When PdNiGe2 [Pmn21] is calculated with GGA-PBE, the density of states N(E) averaged over approximately E$_F$ ± 0.2 eV is 0.300 states/eV per atom. We ran GGA-PBEsol on an ultrathin sheet of MoNb$_2$S$_4$Se$_2$ (remark: doubtful: the gap is so narrow that the bands may be crossed or inverted) and found that its calculated bandgap energy is 0.1 eV. When MgSiN$_2$ [#156] is calculated with DFT-LDA, the formation energy per atom is -1.1 eV per atom. We ran PBEsol+D3 on ilmenite-type SnCdO$_3$ and found that its electron band mass is 0.15 m_0. We ran rev-vdW-DF2 on ordered TiS$_{0.5}$Se$_{1.5}$ [#156] and found that its density of states N(E) averaged over approximately E$_F$ ± 0.2 eV is 0.267 states/eV per atom. We ran rev-vdW-DF2 on the tin lead oxide SnPb$_3$O$_4$ [#107] (-2.4% biaxial strain in the (001) plane) and found that its cell parameter a is 5.493 Å, its unit-cell edge length c is 10.36 Å, its ρ$_{calc}$ is 8.549 g/cm³, its average nearest-neighbour interatomic distance is 2.244 Å, its shortest center-to-vertex distance in the O coordination polyhedron is 2.195 Å and its maximum distance from O to its first-shell neighbors is 2.328 Å. When the rubidium bromide RbBr [#225] (on the lattice of RbCl) is calculated with B3LYP, the calculated direct band gap is 6.353 eV. Experiment gives unstrained RbBr (rocksalt, Fm-3m) a band gap of 7.4 eV. When GdNiSb [F-43m] is calculated with r²SCAN, the total magnetic moment per atom is 2.3 μB/atom. When intermetallic Pt$_2$LiIn [#123] is calculated with GGA-PBEsol, the formation energy per atom is -0.6 eV per atom. When Na$_6$S$_2$HCl [#5] is calculated with GGA-PBEsol, the electron band mass is 0.49 m_0. We ran LAK on the magnesium scandium hafnium oxide MgSc$_2$HfO$_6$ [#44] and found that its electron band mass is 0.86 m_0. When the mercury lutetium oxide HgLu$_2$O$_4$ [#139] is calculated with revPBE+D3(BJ), the calculated bandgap energy is 0.0 eV. We ran PBE+D3(BJ) on SnTaS$_3$Se [#156] and found that its formation energy per atom is -0.7 eV per atom. When Y3NbO7 [Cmmm] (at 20 GPa) is calculated with r²SCAN, the m$_h$* (harmonic average over directions) is 1.471 m_0. We ran DFT-LDA on the barium nickel phosphide BaNi$_2$P$_2$ [#139] (-2% biaxial strain in the (001) plane) and found that its density of states N(E) averaged over approximately E$_F$ ± 0.2 eV is 0.759 states/eV per atom. We ran r²SCAN on NiAs-type PtSb [P63/mmc] (-2% biaxial strain in the (0001) plane) and found that its atomic volume is 20 Å³ per atom. As measured, unstrained PtSb (P63/mmc) has a volume of 20.10 Å³/atom (diffraction).